Within r2SCAN meta-GGA, Hg8Cd3WTe8S4 (Cm, #8) is found to have a calculated band gap Eg of 0.00 eV.
Within HSE06 with spin-orbit coupling, ordered AgGaTe0.5S1.5 (C2, #5) is found to have a calculated band gap Eg of 1.86 eV.
ErTa3O9 (P21/m, #11) was studied in HSE06 hybrid DFT (remark: 4f levels left out), where its calculated band gap Eg equals 4.10 eV.
cubic HfO2 (Fm-3m) was studied in G0W0 with spin-orbit coupling, where its calculated band gap Eg equals 5.84 eV. In the lab, HfO2 (phase not stated) shows a band gap of 5.8 eV.
Within r2SCAN meta-GGA, Cr3C2 (Cmcm, #63) is found to have a calculated band gap Eg of 0.00 eV. Measurements on Cr3C2 (Pnma) find a band gap of 0 eV (metallic, no gap).
Within G0W0 with spin-orbit coupling, Na2ZnSe2 (Ibam, #72) is found to have a calculated band gap Eg of 3.57 eV. Measurements on it find a band gap of 2.9 eV (powder, diffuse reflectance).
Within HSE06 hybrid DFT, MnSn2O6 (P42/mnm) is found to have a calculated band gap Eg of 2.48 eV.
Lu7Bi8ScO32 (I222, #23) was studied in B3LYP, where its calculated band gap Eg equals 2.34 eV.